compound & space group & case & functional & remark & result & expt. \\
\hline
anatase TiO2 & I41/amd & - & GGA-PBEsol & - & unit-cell edge length a 3.770 Å; unit-cell parameter c 9.553 Å; theoretical density 3.908 g/cm^3; average nearest-neighbour interatomic distance 1.928 Å; shortest interatomic distance 1.928 Å & a = 3.782, c = 9.502 Å (anatase), density = 3.84 g/cm³ (anatase) \\
Lu4ScGaAl2O12 & R3, #146 & - & GGA-PBEsol & - & average volume per atom 11.4 Å³/atom & - \\
Ge3SSeTe & P3m1 & sheet, 1 layer & DFT-LDA & - & heat of formation -0.08 eV/atom & - \\
ordered SnS1.5Se0.5 & P3m1, #156 & P(Se) (site 2 of 2), 25% P & r2SCAN+D3(BJ) & - & unit-cell edge length a 3.680 Å; unit-cell parameter c 24.17 Å; mean dopant–neighbour distance over the 3 closest atoms 2.696 Å; volume change per atom -0.727 % & - \\
intermetallic TaW2 & Fmmm, #69 & (001) facet, 20.3 Å film & GGA-PBE & - & work function 4.90 eV & - \\
ordered GeS0.5Se0.5 & Cm, #8 & (010) facet, 9.6 Å film & RPBE & - & ionization potential 4.52 eV & GeS0.5Se0.5 (alloy, Pnma): ionisation energy = 5.6 eV (XPS) \\
CdZn5S3Te3 & P3m1 & neutral Te vacancy (next to 4 Zn), 36-atom cell, from the pure elements & r²SCAN & doubtful: it includes the strain energy of another functional's geometry & defect formation energy 2.42 eV & - \\
vacancy-ordered double perovskite rubidium hexachlorotitanate(IV) & Fm-3m, #225 & (111) facet, 17.7 Å film & DFT-LDA & - & ionization potential 6.89 eV & - \\